Simulation summary

DFT-PBEsol predicts that La at the Sc position in ScIrAu2 intermetallic (space group P4/mmm) (1 in 8) has a substitution energy of 1.26 eV. DFT-PBEsol predicts that As at the N position in AgCNO (space group R-3) (1 in 12) (remark: doubtful) has a calculated largest Eg near the Fermi energy of 1.422 eV. DFT-r2SCAN predicts that a neutral In-on-As antisite in AsC2InTa4 (space group P-6m2) (32-atom cell, from the pure elements) has an E_f of 2.13 eV. DFT (LDA) predicts that the (110) surface of Ba2CaFeO6 (space group Fm-3m) (11.5 Å film) has a calculated electronic band gap of 0.00 eV. rev-vdW-DF2 predicts that Al2Ga4In2S4SeTe3 (space group Cm) has an average distance between Se and its 3 nearest neighbours of 2.500 Å and an average distance between Te and its 3 nearest neighbours of 2.643 Å. HSE03 gives a neutral Al vacancy (next to 8 Cu and 4 Ni) in NiCu5Al2 (space group P4/mmm) (32-atom cell) a density of states N(E) averaged over approximately EF ± 0.4 eV of 0.290 states/eV per atom. r²SCAN+rVV10 gives Pb substituting for Pd (site 3 of 3) in HfPd3Te7Se (space group P3m1) (1 in 9) a substitution energy of 0.79 eV. r²SCAN+D3(BJ)-ATM predicts that Ge at the P position in Al6N5P (space group P31m) (1 in 6) has a cell spin magnetic moment of 1 μ_B and a maximum local spin moment of 0.265 μ_B. PET-MAD-S 1.6 (machine-learned potential) gives Y2ZnGa3 intermetallic (space group P3m1) a B0 of 70 GPa. r²SCAN+D3(BJ)-ATM+SOC gives Ru at the Ta position in potassium hafnium tantalum oxide (K3HfTa2O9) (space group P-3m1) (1 in 6) a density of states N(E) averaged over approximately EF ± 0.4 eV of 0.309 states/eV per atom. DFT-PBEsol predicts that Ge substituting for O (next to 1 Mg and 2 Mo) in wolframite-type MgMoO4 (space group P2/c) (1 in 16) (remark: doubtful: two programs disagree under PBEsol) has a substitution energy of 5.95 eV. r²SCAN+rVV10 gives a (110) slab of Ti4Co5Ag intermetallic (space group P4/mmm) (8.4 Å film) (remark: doubtful: it includes the strain energy of another functional's geometry) a surface energy per unit area of 2.24 J/m2. DD-RSH-CAM predicts that P at the O position (site 4 of 5) in rubidium lanthanum tungstate (space group C2/m) (1 in 16) (remark: doubtful: differences from other cells or methods may come from unequal k-meshes, smearings or other settings) has a maximum local spin moment of 0.406 μ_B. DFT (LDA) predicts that Se at the Al position in double perovskite strontium aluminum niobate (1 in 4) (remark: doubtful: it includes the strain energy of another functional's geometry) has a substitution energy of 10.90 eV. DFT-PBEsol predicts that the (100) surface of AuSn (space group Pnma) (8.7 Å film) (remark: doubtful) has a density of states N(E) averaged over approximately EF ± 0.2 eV of 0.419 states/eV per atom. DFT-PBEsol gives lithium copper chloride (Li3CuCl4) (space group R3m) a hole conductivity effective mass (directional harmonic mean) of 1.392 m_e, a shear modulus (VRH average) of 8.94 GPa, an E_VRH of 24.55 GPa, a C11 of 49.80 GPa and a C12 of 28.18 GPa. MS0 gives a (0001)-cut slab of Ti3Mo2 intermetallic (about 9 Å thick ({111} on the underlying cubic axes), with V for the outermost Ti) a total magnetic moment per atom of 0.30 Bohr magnetons per atom. When LaGe (Pnma) is measured, a = 8.467, b = 4.13, c = 6.11 Å (polycrystal, powder X-ray diffraction, on the paper's own axes). DFT-r2SCAN gives LaGe (space group Pnma) a cell parameter a of 8.533 Å, a lattice parameter b of 4.136 Å and a c lattice constant of 6.124 Å. DFT-r2SCAN predicts that zinc tantalum nitride (ZnTa2N4) (space group Fd-3m) has a cell parameter a of 8.728 Å. HISS predicts that Si at the Sb position in hafnium copper antimonide (Hf5CuSb3) (space group P63/mcm) (1 in 12) has a density of states N(E) averaged over approximately EF ± 0.4 eV of 0.427 states/eV per atom. DFT-r2SCAN predicts that a neutral Pd-site vacancy (next to 4 Se and 2 Sn) in palladium tin selenide (Pd2SnSe3) (space group P-3) (36-atom cell) has an average displacement of first-nearest-neighbor atoms away from the defect site of -0.351 Å and a largest atomic shift in the host crystal of 1.080 Å. DFT-r2SCAN predicts that a neutral Si-site vacancy in uranium rhenium silicide (U4Re7Si6) (space group Im-3m) (34-atom cell) has a density of states N(E) averaged over approximately EF ± 0.4 eV of 0.908 states/eV per atom. DFT-PBEsol gives As8HgMg2Si4Zn (space group Pm) a volume of 23.3 A^3/atom. OFR2 gives Ge substituting for C in YbNi2B2C (space group I4/mmm) (1 in 5) (remark: doubtful: it includes the strain energy of another functional's geometry) a substitution energy of 2.41 eV. DFT-r2SCAN predicts that a (001) slab of ZrPtGa2 intermetallic (space group Pnma) (14.8 Å film) has a work function of 4.03 eV. DFT-r2SCAN predicts that Co substituting for Ge in orthorhombic MgGeN2 (space group Pna21) (25% Co) has a cell spin magnetic moment of 5 μ_B and a maximum local spin moment of 2.937 μ_B. BLYP gives a (001)-oriented AsIrTe surface (space group P213) (12.3 Å film) an ionization potential of 4.49 eV. DFT-HSE06 gives the (0001) surface of Fe6Ga (space group R-3m) (5.7 Å film) (remark: doubtful: the cells may be in different spin or electronic states, so their differences needn't come from the stated change) a density of states N(E) averaged over approximately EF ± 0.2 eV of 0.338 states/eV per atom, a spin polarization around the Fermi energy of -24.81 % and a maximum local spin moment of 3.276 μ_B. DFT-r2SCAN gives a (100) slab of U2Pt2In intermetallic (space group P4/mbm) (7.7 Å film) (remark: not the ground state) a work function of 3.43 eV. DFT-PBEsol gives ZrVCu2Ga4 intermetallic (space group P4mm) a density of states N(E) averaged over approximately EF ± 0.4 eV of 0.549 states/eV per atom. DFT-PBEsol predicts that a (10-10) slab of lithium thallium titanium chloride (LiTl2TiCl6) (space group R-3) (4.0 Å film) has a total magnetic moment per atom of 0.10 Bohr magnetons per atom. DFT-r2SCAN gives a (11-20) slab of cesium rhenium fluoride (CsReF6) (space group R-3) (8.0 Å film) a surface energy per unit area of 0.04 J/m2.